Calculated properties

ZrSi2O6 (Cm), same cell size and shape as ZrTi2O6; r²SCANh; calculated direct band gap: 4.545 eV
Ag2CdTiS2Te2 (Fmm2); HISS; calculated direct band gap: 1.433 eV
Rb2AuH5 (I4mm); HSE06; calculated direct band gap: 2.538 eV
2H-WSe2, under an applied pressure of 1.5 GPa; HSE06+D3(BJ); calculated direct band gap: 1.977 eV; vs expt.: WSe2 (P63/mmc): smallest direct gap = 1.69 eV (as the energy of the A exciton, extrapolated to 0 K, by reflectance contrast spectroscopy, on a flake 20 nm thick)